DFT results

Task: estimate the GGA-PBE result for Mg3FeAl9As5 (space group P-62m).
Answer: largest spin moment on one atom 0.000 μB

Q: What does GFN1-xTB (tight binding) give for AlGa5P6 (space group Cm) (+2% biaxial strain in the (100) plane)?
A: The energy relative to the unstrained cell is 8.015 meV/atom and the mean in-plane stress, positive in tension is 2.795 GPa.

Task: estimate the GGA-PBE result for HfTiV2O8 (space group P2) (-1.6% biaxial strain in the (001) plane).
Answer: longest distance from V to its first shell of neighbours 2.018 Å and strain normal to the (001) plane 2.162 %

Task: estimate the LDA result for RuGe (space group P213) (on the lattice of RuSi).
Answer: computed smallest direct gap 0.264 eV
In the lab, unstrained RuGe (B20 cubic, P213) shows a band gap of 0.15 eV (ceramic, electrical resistivity).

Task: estimate the LDA result for GeI4 (germanium tetraiodide) (space group P-43m) (remark: without LO-TO splitting).
Answer: highest zone-center phonon 236 cm-1

Q: What does PBE+D3(BJ) give for LuAgPF (space group R3m)?
A: The formation energy is -1.57 eV/atom.

Q: What does GGA-PBEsol give for WSeO6 (space group Pmm2)?
A: The formation energy is -1.12 eV/atom.

Q: What does LDA give for ordered InP0.5As0.5 (space group P-4m2)?
A: The volume is 26.4 Å³/atom.

Q: What does GGA-PBE give for tetragonal lead titanate (uniaxial strain ∥ [100]: +1.5%)?
A: The lowest optical phonon at the zone centre (negative if imaginary) is 92.95 cm⁻¹.

Task: estimate the PET-MAD-S 1.6 (machine-learned potential) result for Hf3Zr3CN5 (space group Cm) (uniaxial strain ∥ [100]: +2%).
Answer: energy relative to the unstrained cell 5.810 meV/atom and uniaxial stress, positive in tension 7.789 GPa

Task: estimate the GGA-PBEsol result for TiMoSi4 (space group Amm2) (ε_biax = +1.2% in the (100) plane).
Answer: longest distance from Mo to its first shell of neighbours 2.953 Å and strain normal to the (100) plane -1.215 %

Q: What does LDA give for Ga4PAs3 (space group Amm2)?
A: The formation energy is -0.34 eV/atom.

Task: estimate the r²SCAN result for Au2CdSnS4 (space group I-42m).
Answer: density 6.476 g/cm³, mean distance to the nearest neighbour 2.474 Å, lattice constant a 5.792 Å, lattice constant c 11.51 Å and mean distance from the Au site to its 4 nearest neighbours 2.500 Å

Q: What does PET-OMat-S (machine-learned potential) give for NbS2 (niobium disulfide) (space group P-3m1) (under 8 GPa) (remark: doubtful: it includes the strain energy of another functional's geometry)?
A: The enthalpy relative to the trigonal prismatic (2H) structure is 8.04 meV/atom.

Q: What does GGA-PBE give for ordered Sr0.75Ca0.25Se (space group Cmmm) (ε_biax = -0.8% in the (001) plane) (remark: without LO-TO splitting)?
A: The highest zone-center phonon is 194 cm-1.

Task: estimate the GGA-PBEsol result for ScNbCS (space group R3m).
Answer: density of states within about 0.2 eV of the Fermi level 0.308 states/eV per atom and mean Fermi velocity 3.235 10⁵ m/s

Task: estimate the r²SCAN result for YTlNi2F8 (space group I422).
Answer: largest spin moment on one atom 1.770 μB

Task: estimate the PW91 result for 4H-silver (space group P63/mmc).
Answer: density of states within about 0.2 eV of the Fermi level 0.278 states/eV per atom and mean Fermi velocity 13.65 10⁵ m/s

Q: What does GGA-PBE give for ZnIn2S4 (zinc indium sulfide) (space group I-4)?
A: The volume is 25.0 Å³/atom.
Measurements on ZnIn2S4 (R3m) find a volume of 22.65 Å³/atom (diffraction).

Q: What does GGA-PBE give for K3CoF6 (potassium hexafluorocobaltate(III)) (space group Fm-3m) (under biaxial strain of +4.5% in the (001) plane, other dimensions fixed)?
A: The magnetic moment is 0.40 μB/atom.

Q: What does GGA-PBEsol give for ZnSe (zinc selenide) (ε_biax = -2.25% in the (110) plane) (remark: doubtful)?
A: The static dielectric constant is 10.0.
Experimentally, unstrained ZnSe (zincblende, F-43m) has a static permittivity of 9.2.

Task: estimate the LDA result for zinc blende ZnS.
Answer: bulk modulus 87 GPa
In the lab, ZnS (F-43m) shows a bulk modulus of 76.6 GPa (β).

Task: estimate the r²SCAN result for VSiC2 (space group P3m1).
Answer: density of states within about 0.2 eV of the Fermi level 0.209 states/eV per atom

Q: What does GGA-PBEsol give for Na2SiO3 (sodium metasilicate) (space group Cmc21) (ε_biax = -1.2% in the (010) plane)?
A: The electron effective mass is 0.46 m_e.